At the r²SCAN+rVV10 level, Nb4TaZrN6 (#12) (under an applied pressure of 2.5 GPa) shows a density of states within about 0.4 eV of the Fermi level of 0.290 states/eV per atom. At the DFT-LDA level, GaB7N4As4 (#25) (at the lattice parameters of GaB7N4P4) shows a density of states within about 0.4 eV of the Fermi level of 0.038 states/eV per atom. At the PBE+D3(BJ) level, VMo2WTe8 (#6) (under biaxial strain of +1.2% in the (001) plane) shows a density of states within about 0.4 eV of the Fermi level of 0.374 states/eV per atom, an energy relative to the unstrained cell of 3.341 meV/atom and a mean in-plane stress, positive in tension of 1.871 GPa. According to r2SCAN meta-GGA, WV4TaC6 (#174) (under biaxial strain of +1.6% in the (0001) plane) has a density of states within about 0.4 eV of the Fermi level of 0.841 states/eV per atom, an energy relative to the unstrained cell of 9.486 meV/atom and a mean in-plane stress, positive in tension of 9.323 GPa. According to revPBE, RuZrHfN3 (#11) has a density of states within about 0.4 eV of the Fermi level of 0.335 states/eV per atom. According to GGA-PBE, Al6N5Sb (#8) has a density of states within about 0.4 eV of the Fermi level of 0.120 states/eV per atom. Measurements on unstrained IrCoSr3O6 (R-3c) find an ordered moment of 3.6 μB (for Co, 4 K, neutron powder diffraction). According to GGA-PBEsol, IrCoSr3O6 (#167) (under biaxial strain of +3% in the (0001) plane) has a density of states within about 0.4 eV of the Fermi level of 0.462 states/eV per atom, a spin polarisation near the Fermi level of -57.20 %, a largest spin moment on one atom of 2.603 μB, an energy relative to the unstrained cell of 16.84 meV/atom and a mean in-plane stress, positive in tension of 6.720 GPa. At the GGA-PBEsol level, MnCu3 (#47) (under biaxial strain of -3% in the (001) plane) shows a density of states within about 0.4 eV of the Fermi level of 0.637 states/eV per atom, a largest spin moment on one atom of 3.108 μB and a mean in-plane stress, positive in tension of -8.058 GPa. Experimentally, unstrained Fe2Sr3O5Br2 (I4/mmm) has an ordered moment of 4.08 μB (for Fe, 4 K, neutron powder diffraction). At the PBE+D3(BJ) level, Fe2Sr3O5Br2 (#139) (under biaxial strain of +1.5% in the (001) plane) (remark: not the ground state) shows a density of states within about 0.4 eV of the Fermi level of 0.330 states/eV per atom, a spin polarisation near the Fermi level of -23.11 %, a largest spin moment on one atom of 3.061 μB, an energy relative to the unstrained cell of 3.691 meV/atom and a mean in-plane stress, positive in tension of 2.349 GPa. According to WC, CoBa2S2Br2 (#139) (spin polarization neglected) (remark: doubtful) has a density of states within about 0.4 eV of the Fermi level of 0.841 states/eV per atom. According to WC, Ni4SiGe3 (Pmn21) has a density of states within about 0.4 eV of the Fermi level of 0.313 states/eV per atom. According to GGA-PBEsol, WNbTa2S8 (#2) has a density of states within about 0.4 eV of the Fermi level of 0.530 states/eV per atom. According to GGA-PBEsol, BaH2Cu3V2O10 (C2/m) (+2% biaxial strain in the (010) plane, other dimensions held) has a density of states within about 0.4 eV of the Fermi level of 0.398 states/eV per atom, an energy relative to the unstrained cell of 5.895 meV/atom and a mean in-plane stress, positive in tension of 4.197 GPa. According to GGA-PBEsol, MoTa5C3N3 (#156) (uniaxial ε_[11-20] = +2%, ε⊥ = 0) has a density of states within about 0.4 eV of the Fermi level of 0.362 states/eV per atom, an energy relative to the unstrained cell of 7.830 meV/atom and a uniaxial stress, positive in tension of 12.25 GPa. According to WC, MoReO5 (#9) (under biaxial strain of +2% in the (100) plane) has a density of states within about 0.4 eV of the Fermi level of 0.379 states/eV per atom. When FeAsO4 (P21/c) is measured, the ordered moment is 4.01 μB (for Fe, 4.2 K, time-of-flight neutron powder diffraction). According to GGA-PBEsol, ferric arsenate (FeAsO4) (#63) has a density of states within about 0.4 eV of the Fermi level of 0.323 states/eV per atom, a spin polarisation near the Fermi level of -4.55 % and a largest spin moment on one atom of 3.811 μB. According to DFT-LDA, B6N5P (#8) (under biaxial strain of +0.8% in the (001) plane) (remark: doubtful) has a density of states within about 0.4 eV of the Fermi level of 0.100 states/eV per atom. According to GGA-PBEsol, Ta2VC3 (C2/m) (Immm order) has a density of states within about 0.4 eV of the Fermi level of 0.446 states/eV per atom. At the DFT-LDA level, In6Cu4K (#187) (remark: doubtful) shows a density of states within about 0.4 eV of the Fermi level of 0.337 states/eV per atom. At the GGA-PBE level, VLiBr4 (#109) (remark: doubtful) shows a density of states within about 0.4 eV of the Fermi level of 0.525 states/eV per atom and a spin polarisation near the Fermi level of 99.98 %. At the r2SCAN meta-GGA level, Al3B5As8 (#6) shows a density of states within about 0.4 eV of the Fermi level of 0.191 states/eV per atom. According to DFT-LDA, Co7Zr4Ge6 (#229) (uniaxial ε_[001] = +1%, ε⊥ = 0) has a density of states within about 0.4 eV of the Fermi level of 0.567 states/eV per atom. According to r2SCAN meta-GGA, MoWN2 (P3m1) has a density of states within about 0.4 eV of the Fermi level of 0.440 states/eV per atom. According to revTPSS, Ti2TaHfO8 (#47) (remark: doubtful: the cells may be in different spin or electronic states, so their differences needn't come from the stated change) has a density of states within about 0.4 eV of the Fermi level of 0.401 states/eV per atom.